* Pb₅Se₄Te (Immm, No. 71), (100) face, 8.7 Å film: HSE06 E_vac − E_VBM 4.76 eV
* CaHSBr (P63mc), (11-20) surface, 6.5 Å film: r2SCAN+SOC E_vac − E_VBM 6.18 eV
* VPt₂SSe₅, two-dimensional crystal: HSE06 (remark: doubtful) E_vac − E_VBM 5.89 eV
* Zr₂Pt₂AlBi (I-42d, No. 122), (110) face, 11.2 Å film: r2SCAN E_vac − E_VBM 3.94 eV
* Cs₂PbBr₄ (C2/m, No. 12), (100) face, 12.5 Å film: HSE06 E_vac − E_VBM 5.97 eV
* ThPo2Br2 (C2/m), (001) surface, 13.5 Å film: BEEF-vdW E_vac − E_VBM 5.06 eV
* Cd3Hg2Se5 (R3m), (11-20) surface, 4.3 Å film: HSEsol E_vac − E_VBM 6.11 eV
* Mg₂Zn₃STe₄ (R3m, No. 160), (11-20) face, 8.6 Å film: MS0 E_vac − E_VBM 5.52 eV
* SrPdF₆ (R-3m, No. 166), (11-20) face, 7.3 Å film: r2SCAN+rVV10 E_vac − E_VBM 8.99 eV
* TiSn₄S₉Se (Cm, No. 8), two-dimensional crystal, 1 layer: EV93 E_vac − E_VBM 5.84 eV
* Ba₃In₂Bi₄, thin (010)-oriented layer, about 7 Å thick (on the ordered crystal's own axes), with Al for the outermost In: HSE12s E_vac − E_VBM 3.27 eV
* HfPt₃Se₈, two-dimensional crystal: PBEsol E_vac − E_VBM 5.24 eV
* Sr5Se4Te (I4/m), (100) surface, 5.0 Å film: HSE12s+SOC E_vac − E_VBM 4.86 eV
* Li₂TeCl₆ (P-31m, No. 162), two-dimensional crystal, 3 layers: vdW-DF-cx E_vac − E_VBM 7.23 eV
* InGaAl3Sb5 (Imm2), (010) surface, 4.4 Å film: LDA E_vac − E_VBM 5.10 eV
* ZnS2C2O6F6 (R-3), sheet, 1 layer: HSEsol E_vac − E_VBM 9.18 eV
* CuV₂F₁₂ (P-1, No. 2), two-dimensional crystal, 1 layer: r2SCAN+D3(BJ) E_vac − E_VBM 8.24 eV
* Hg₂SSe (I-42d, No. 122), (110) face, 6.4 Å film: PBEsol+D3(BJ) E_vac − E_VBM 5.43 eV
* Li2O (P42/mnm), (110) surface, 9.1 Å film: sX-LDA E_vac − E_VBM 4.38 eV
* SbSeO (C2, No. 5), two-dimensional crystal, 3 layers: r2SCAN+D3(BJ) E_vac − E_VBM 5.28 eV
* CaPb₂O₂Cl₂, two-dimensional crystal: LDA E_vac − E_VBM 6.50 eV
* NiCuC₄N₄, neutral C-on-N antisite in a sheet, 20-atom cell: N12-SX E_vac − E_VBM 6.67 eV
* stannite-type Cu₂HgSiTe₄, (100) face, 12.2 Å film: LDA E_vac − E_VBM 4.57 eV
* scheelite-type BaMoO4 (I41/a), (001) surface, 6.3 Å film: HSE06 E_vac − E_VBM 7.85 eV
* anatase (titanium dioxide), (101) face, 10.5 Å film: HSE12s E_vac − E_VBM 8.86 eV; vs measured: ionisation energy = 8.07 eV ((101) face, photoelectron spectroscopy)
* RbCl₂ (I4/mmm, No. 139), (100) face, 6.7 Å film: TASK E_vac − E_VBM 5.36 eV
* BeAg2SnTe4 (I-42m), (100) surface, 6.1 Å film: SOGGA E_vac − E_VBM 5.06 eV
* VMoF₆ (R-3, No. 148), (10-10) face, 4.5 Å film: PBEsol E_vac − E_VBM 5.49 eV
* scheelite-type cesium pertechnetate (I4₁/a, No. 88), (001) face, 13.9 Å film: PBEsol E_vac − E_VBM 7.40 eV
* Zn₅S₂SeTe₂ (Cm, No. 8), (010) face, 6.0 Å film: PBEsol E_vac − E_VBM 5.57 eV
* NaCdSbS3 (C2/c), (110) surface, 8.5 Å film: r2SCAN E_vac − E_VBM 4.99 eV
* Li₃Ba₂TaN₄ (C2/c, No. 15), (001) face, 9.6 Å film: HSE06 E_vac − E_VBM 2.73 eV